aurivilliusite (Hg2OI) by r²SCAN → formation energy -0.4 eV/atom
WRe2Ni (Cmcm) by r²SCAN → formation energy 0.0 eV/atom
intermetallic CaGa2 (Imma, no. 74) by r²SCAN → formation energy -0.6 eV/atom; vs measured: CaGa2 (P63/mmc): formation enthalpy = -0.402 eV per atom (give or take 0.05, at 298 K, by liquid-gallium solution calorimetry)
TiGe2O6 (C2, no. 5) by GGA-PBE → formation energy -2.1 eV/atom
GdRuSi2 (gadolinium ruthenium silicide) (P21/m, no. 11) by r²SCAN → formation energy -0.9 eV/atom
ThMnP (thorium manganese phosphide) (Pnma, no. 62) by r²SCAN → formation energy -0.9 eV/atom
intermetallic Au2CdSn7 (R3m, no. 160) by r²SCAN → formation energy 0.0 eV/atom
RbFeO2 (rubidium iron oxide) (Ama2, no. 40) by r²SCAN → formation energy -1.8 eV/atom
zircon-type DyVO4 by r²SCAN → formation energy -3.3 eV/atom
Eu2Zn2As3 (europium zinc arsenide) (C2/m, no. 12) by GGA-PBE → formation energy -0.8 eV/atom
TlAlAs2O6 (P21, no. 4) by r2SCAN+rVV10 → formation energy -1.7 eV/atom
NaLuS2 (R-3m) by r²SCAN → formation energy -2.1 eV/atom
intermetallic Cs2CaSn4 (Cmcm, no. 63) by GGA-PBE → formation energy -0.3 eV/atom
K2TlCl3 (potassium thallium chloride) (Cmcm, no. 63) by r2SCAN+rVV10 → formation energy -1.9 eV/atom
K2AgBSe4 (P-1, no. 2) by r2SCAN+rVV10 → formation energy -0.7 eV/atom
BaPdPb3 (I4mm) by r²SCAN → formation energy -0.6 eV/atom
Gd2NF3 (Pmc21, no. 26) by r²SCAN → formation energy -3.5 eV/atom
Rb2NaYbF6 (rubidium sodium ytterbium fluoride) (Fm-3m, no. 225) by r²SCAN → formation energy -3.5 eV/atom
Mg2NiTaO6 (magnesium nickel tantalum oxide) (R3, no. 146) by r2SCAN+U → formation energy -2.6 eV/atom
YCo2H4 (I41/a) by r²SCAN → formation energy -0.2 eV/atom
LiFeSe2 (lithium iron selenide) (I-42d, no. 122) by r²SCAN → formation energy -0.8 eV/atom
Na3CuFe2O6 (sodium copper iron oxide) (R-3m, no. 166) by r2SCAN+U → formation energy -1.6 eV/atom
LuScFe6B4 (P6/mmm) by r²SCAN → formation energy -0.3 eV/atom
intermetallic TcBe3 (P63/mmc, no. 194) by GGA-PBE → formation energy -0.2 eV/atom